zinc-blende BP (F-43m): calculated and measured properties

Band gap
- calculated, TPSS: 1.37 eV
- calculated, PBE: 1.25 eV
- calculated, PBE0: 2.75 eV
- calculated, r2SCAN0, on the r2SCAN structure: 2.72 eV
- calculated, r²SCAN: 1.42 eV
- calculated, an optimally tuned hybrid: 2.06 eV
- calculated, GW (G0W0@PBEsol): 1.90 eV
- calculated, GW (G0W0@PBE): 1.94 eV
- calculated, mBJ: 2.06 eV
- calculated, HSE06: 1.98 eV
- calculated, LDA: 1.17 eV
- calculated, GW (G0W0@r2SCAN): 2.14 eV
- calculated, PBEsol: 1.12 eV
- calculated, MS2: 1.70 eV
- lab: 2.1 eV
- lab: 2.0 eV (300 K)
- lab: 2.02 eV
- lab: 2.2 eV (powder, optical spectroscopy)

Formation energy
- calculated, PET-OMATPES (a learned potential that was trained on r2SCAN), at its own relaxed structure and not DFT's: -0.497 eV/atom
- calculated, SevenNet-l3i5 (machine-learned potential): -0.424 eV/atom
- calculated, rSCAN: -0.485 eV/atom
- calculated, LDA: -0.451 eV/atom
- calculated, PBE0: -0.495 eV/atom
- calculated, PBEsol: -0.44 eV/atom
- calculated, PBE: -0.428 eV/atom
- calculated, HSE06: -0.493 eV/atom
- calculated, r2SCAN+U+rVV10: -0.495 eV/atom
- calculated, r²SCAN: -0.484 eV/atom
- calculated, SevenNet-0 (machine-learned potential): -0.448 eV/atom
- calculated, PET-MAD-S 1.6 (machine-learned potential): -0.499 eV/atom
- calculated, r2SCAN-L: -0.455 eV/atom
- calculated, the RPA on formation and cohesion (on PBE's orbitals): -0.51 eV/atom
- lab: -27.6 kcal/mol, or -0.598 eV/atom (formation enthalpy, cubic, 298 K)
- lab: -29 kcal/mol, or -0.629 eV/atom (formation enthalpy, cubic, 295 K, from violet phosphorus)

Debye temperature
- calculated, PBE: 1063 K
- calculated, PBEsol: 1066 K
- calculated, HSEsol: 1105 K
- calculated, PET-OMat-S (machine-learned potential): 1021 K
- calculated, HSE06: 1103 K
- calculated, PBE0: 1105 K
- calculated, r2SCAN0: 1124 K
- calculated, HSE06+D3: 1118 K
- calculated, SCAN: 1109 K
- calculated, PET-OMAD-S+D3(BJ) (machine-learned potential): 975 K
- calculated, GFN1-xTB (tight binding): 977.9 K
- calculated, LDA: 1078 K
- calculated, r²SCAN: 1098 K
- calculated, optB88-vdW: 1061 K
- lab: 985 K
- lab: 1025 K (zincblende)
- lab: 980 K (sphalerite, approximate)

Volume
- calculated, r²SCAN: 11.67 Å³/atom
- calculated, HSE06+D3: 11.27 Å³/atom
- calculated, PBE+D2: 11.51 Å³/atom
- calculated, PET-OMat-S+D3(BJ) (machine-learned potential): 11.4 Å³/atom
- calculated, r2SCANh: 11.57 Å³/atom
- calculated, LDA: 11.34 Å³/atom
- calculated, rVV10: 11.9 Å³/atom
- calculated, MS1: 11.66 Å³/atom
- calculated, SevenNet-0 (machine-learned potential): 11.64 Å³/atom
- calculated, AM05: 11.57 Å³/atom
- calculated, r2SCAN+SOC: 11.64 Å³/atom
- calculated, HSE06: 11.58 Å³/atom
- calculated, revPBE+D3: 11.28 Å³/atom
- calculated, optB86b-vdW: 11.73 Å³/atom
- lab: 11.77 Å³/atom (diffraction)

Electron mass
- calculated, PBE+SOC: 0.313 m_e
- calculated, PBE: 0.313 m_e
- calculated, revPBE: 0.313 m_e
- calculated, HSE06: 0.298 m_e
- calculated, RPBE+D3: 0.314 m_e
- calculated, PW91: 0.314 m_e
- calculated, TPSS: 0.313 m_e
- calculated, MGGAC: 0.309 m_e
- calculated, TASK: 0.29 m_e
- calculated, mBJ: 0.328 m_e
- calculated, r²SCAN: 0.304 m_e
- calculated, PBEsol: 0.307 m_e
- calculated, PBE+D3: 0.314 m_e
- calculated, LDA: 0.309 m_e
- lab: 0.67 m_e (zincblende, 300 K)